{"formula": "In1 Na1 S1", "sg": "P4/mmm, no. 123", "xc": "SevenNet-0 (machine-learned potential)", "V/N [Å3/atom]": 28.3}
{"formula": "Cd2Si2P3I3", "sg": "Cm", "xc": "rev-vdW-DF2", "average first-shell bond length around the P site [angstrom]": 2.573}
{"formula": "CoFe", "sg": "R-3m", "experiment": "CoFe (Pm-3m): volume = 11.66 Å³/atom (diffraction)", "xc": "DFT (LDA)", "remark": "doubtful", "V/N [Å3/atom]": 9.6}
{"formula": "wurtzite ZnS", "case": "wurtzite starting geometry", "experiment": "density = 4.09 g/cm³ (wurtzite 2H, X-ray density), a = 3.822, c = 6.26 Å (wurtzite, 300 K)", "xc": "DFT-PBEsol", "density [g/cm³]": 4.221, "average nearest-neighbor distance [angstrom]": 2.317, "lattice parameter along the a axis [angstrom]": 3.778, "lattice constant c [angstrom]": 6.201, "shortest distance between zinc and a neighbouring atom [angstrom]": 2.317}
{"formula": "Mn1 O6 Pb2 Ti1", "sg": "P4/mmm, no. 123", "case": "under biaxial strain of +1% in the (001) plane", "xc": "MACE-MPA-0 (machine-learned potential)", "V/N [Å3/atom]": 12.5}
{"formula": "Hf2TiS6", "sg": "C2/m", "case": "+1% biaxial strain in the (001) plane", "xc": "PBE+D3(BJ)", "V/N [Å3/atom]": 20.7}
{"formula": "Al1 Ga1 N1 P1", "sg": "Pmc2_1, no. 26", "xc": "DFT-r2SCAN", "average electron effective mass [m₀]": 0.23}
{"formula": "ordered GaTe0.5Se0.5", "case": "freestanding sheet, uniaxial strain of +2% parallel to the shortest primitive vector", "xc": "vdW-DF-cx", "strain energy Es [meV atom⁻¹]": 2.397, "uniaxial stress as force per unit width (positive for tension) [N/m]": 1.147}